Computed values

Calculations on shandite-type In₂Ni₃S₂ with HSEsol yield a calculated energy band gap of 0.00 eV.
With revPBE, we obtain for Fe₇VB₄ (Cmm2) a net magnetization of 0.82 μB per atom.
With DFT-PBE, we obtain for CrMoW₂N₄ (P3m1) (-1% biaxial strain in the (10-10) plane) (remark: doubtful) a cell parameter along the c axis of 11.06 Å, a volumetric mass density of 12.30 g/cm^3, a mean nearest-neighbour distance of 2.119 Å, a d_min(Cr–first shell) of 2.043 Å, a distance from Cr to its farthest first-shell neighbor of 2.122 Å and a strain along the (101̄0) plane normal of 0.668 %.
In the lab, Co (Fm-3m) shows a volume of 11.13 Å³/atom (diffraction). With PET-OMat-S (machine-learned potential), we obtain for fcc Co a volume per atom of 10.9 Å³ per atom.
With DFT-r2SCAN, we obtain for AgW (Pmma) a volume per atom of 16.4 Å³ per atom.
With DFT-PBE, we obtain for ordered In₀.₅Al₀.₅N (R3̄m) (on the lattice of ScAlN2) a lowest optical-branch frequency at the BZ center (negative for an imaginary mode) of 209.8 cm-1 and a mean high-frequency relative permittivity of 6.914.
Calculations on Hf2TaC3 (P-3m1) with DFT-PBEsol yield a density of states within about 0.2 eV of the Fermi energy of 0.231 states/eV per atom.
In the lab, unstrained LiH (Fm-3m) shows a highest zone-centre phonon of 592.4 cm⁻¹. Calculations on LiH (Fm-3m) (+3% uniaxial strain along [110], other dimensions held) with DFT-r2SCAN (remark: without LO-TO splitting) yield a top zone-centre optical mode of 626 cm-1.
Calculations on BiPtRhLi (F4̄3m) (at 9 GPa) with DFT-PBE yield a mean Fermi velocity ⟨v_F⟩ of 3.080 10⁵ m/s.
With DFT (LDA), we obtain for Zn₄PdPtLi₂ (R3̄m) an a of 4.204 Å, a cell parameter along the c axis of 20.56 Å, a volumetric mass density of 9.132 g/cm^3, a mean nearest-neighbour distance of 2.563 Å, a d_min(Pd–first shell) of 2.566 Å and a distance from Pd to its farthest first-shell neighbor of 2.571 Å.
Calculations on ordered W₀.₅Mo₀.₅O₃ (P2₁/m) (+1.5% biaxial strain in the (001) plane) with DFT (LDA) yield an electron band mass of 0.62 m_0.
With PET-OMat-S (machine-learned potential), we obtain for Fe3CoB4 (Pm) (-3% uniaxial strain along [010]) an energy relative to the unstrained structure of 6.093 meV/atom and a uniaxial stress (tension positive) of -8.173 GPa.